{"compound": "cubic LiYFeH6", "space_group": "F-43m", "method": "r2SCAN", "calculated band gap [eV]": 2.18}
{"compound": "tetragonal Ba2IrH2", "space_group": "I4/mmm", "method": "r2SCAN+D3", "calculated band gap [eV]": 0.00}
{"compound": "orthorhombic K2CoTe2", "space_group": "Ibam", "method": "HSE06", "calculated band gap [eV]": 2.90}
{"compound": "cubic Zr4C3N", "space_group": "Pm-3m", "method": "r2SCAN", "calculated band gap [eV]": 0.00}
{"compound": "BaBe2V2O8", "space_group": "P-3", "method": "r2SCAN+rVV10", "calculated band gap [eV]": 3.88}
{"compound": "(PHCl2)(PF3)", "space_group": "P1", "method": "r2SCAN+D4", "calculated band gap [eV]": 4.07}
{"compound": "thiospinel LiTi2S4", "method": "PBE", "calculated band gap [eV]": 0.00}
{"compound": "monoclinic FeScO2(OH)2", "space_group": "P21", "method": "r2SCAN", "calculated band gap [eV]": 2.07}
{"compound": "tetragonal Ag2Be3Te4", "space_group": "P-4m2", "method": "HSE06", "calculated band gap [eV]": 1.74}
{"compound": "Sr2CuTeO6", "space_group": "I4/m", "method": "HSE06", "calculated band gap [eV]": 3.57}
{"compound": "orthorhombic RbY2F7", "space_group": "Cmmm", "method": "r2SCAN", "calculated band gap [eV]": 7.47}
{"compound": "cubic Ti4Os7Si6", "space_group": "Im-3m", "method": "PBE", "calculated band gap [eV]": 0.00}
{"compound": "tetragonal lanthanum copper oxysulfide", "space_group": "P4/nmm", "method": "DD-r2SCANH with spin-orbit coupling", "calculated band gap [eV]": 3.11, "observed": "band gap 3.14 eV (tetragonal layered LaCuOS-type, powder, optical absorption edge)"}
{"compound": "rhombohedral sodium bismuth titanate", "space_group": "R3", "method": "HSE06", "calculated band gap [eV]": 4.05, "observed": "Bi0.5Na0.5TiO3 (rhombohedral perovskite, R3c): band gap 3.3 eV"}
{"compound": "monoclinic Na2FeH5", "space_group": "Cm", "method": "HSE06", "calculated band gap [eV]": 2.62}
{"compound": "hexagonal TiPdAl", "space_group": "P-62m", "method": "r2SCAN", "calculated band gap [eV]": 0.00}
{"compound": "YCu3S3", "space_group": "R-3", "method": "r2SCAN+D4", "calculated band gap [eV]": 1.49, "observed": "YCu3S3 (trigonal, P-3): band gap 1.78 eV (conductivity)"}
{"compound": "rhombohedral sodium bifluoride", "space_group": "R-3m", "method": "PBE", "calculated band gap [eV]": 6.81}
{"compound": "monoclinic Rb3(OH)3·2H2O", "space_group": "Pm", "method": "HSE06", "calculated band gap [eV]": 5.47}
{"compound": "tetragonal KAg4Cl5", "space_group": "I-4", "method": "r2SCAN", "calculated band gap [eV]": 2.14}
{"compound": "SrAgTeF", "space_group": "P4/nmm", "method": "DD-r2SCANH with spin-orbit coupling", "calculated band gap [eV]": 2.56}
{"compound": "rhombohedral potassium hexafluororuthenate(V)", "space_group": "R-3m", "method": "r2SCAN", "calculated band gap [eV]": 2.27}
{"compound": "rhombohedral AgRhSe2", "space_group": "R3m", "method": "HSE06", "calculated band gap [eV]": 0.98}
{"compound": "orthorhombic MoNiSiP", "space_group": "Pnma", "method": "PBE", "calculated band gap [eV]": 0.00}
{"compound": "trigonal CaEu2Cl6", "space_group": "P-3", "method": "r2SCAN", "calculated band gap [eV]": 1.50}
{"compound": "orthorhombic sulfur dibromide", "space_group": "Fdd2", "method": "HSE06", "calculated band gap [eV]": 2.56}
{"compound": "cubic TlNiCl3", "space_group": "Pm-3m", "method": "PBE0", "calculated band gap [eV]": 3.87}
{"compound": "tetragonal tungsten oxytetrafluoride", "space_group": "I4", "method": "r2SCAN+rVV10", "calculated band gap [eV]": 5.00}
{"compound": "monoclinic RbTaCl6", "space_group": "C2/c", "method": "HSEsol", "calculated band gap [eV]": 3.98}
{"compound": "tetragonal CoFeReO6", "space_group": "P42nm", "method": "r2SCAN+U", "calculated band gap [eV]": 1.39}
{"compound": "monoclinic FeGaAs2O8", "space_group": "P2/m", "method": "r2SCAN+U", "calculated band gap [eV]": 1.20}
{"compound": "K2Al2Sb2O7", "space_group": "P-3m1", "method": "HSE06", "calculated band gap [eV]": 4.52}